Calculated properties

crystal	space group	system	theory	theoretical band gap [eV]	measured
titanium gallium nitride (Ti7GaN2)	Fm-3m, no. 225	-	PBEsol	0.00	-
NiFe intermetallic	P42/mmc, no. 131	Pmmm initial structure	HSE06	0.00	-
C6H10Cl4N4Sn	P-1, no. 2	-	r2SCAN+D3(BJ)-ATM	1.83	-
ordered In0.4Ga0.6P0.8As0.2	Cm, no. 8	external pressure of 6 GPa	GW (G0W0 from r2SCAN)	1.94	-
Ca4Fe4P4CN3	I4mm	-	LDA	0.00	-
Fe6CoNi intermetallic	P-6m2, no. 187	-	SCAN	0.00	-
Bi3Ca8SbO2	Amm2, no. 38	-	r2SCAN	1.23	-
cobalt tungsten phosphide (CoWP2)	P63/mmc, no. 194	-	SOGGA11	0.00	-
Co2Ni2Cu3 intermetallic	Imm2, no. 44	external pressure of 16 GPa	HISS	0.00	-
chalcostibite CuSbS2	Pnma	-	r2SCANh	1.58	optical gap 1.5 eV (surface oxidised to antimony oxide, optical measurements)
zirconium nickel arsenide (ZrNiAs)	Cmcm, no. 63	-	HSE06+D3(BJ)	0.00	-
zinc aluminum selenide (ZnAl2Se4)	R-3m, no. 166	-	HSE06+D3(BJ)	1.91	ZnAl2Se4 (I-4): band gap 3.68 eV (single crystal, 10 K, direct, from A exciton series limit, E||c, excitonic reflection spectra)
fcc Al	-	shear strain of +1.12% between the [001] and [110] directions	HSE06	0.00	unstrained Al (Fm-3m): band gap 0 eV (a metal, no gap)
perovskite MgGeO3	Pnma	-	HSE06@PBE	4.96	MgGeO3 (Pbca): optical gap 5.68 eV (polycrystal, 295 K, diffuse reflectance)
As4Te5	P21/m, no. 11	-	HSE06+D3	1.38	-
ScBiO3	P-1	-	r2SCAN	2.94	-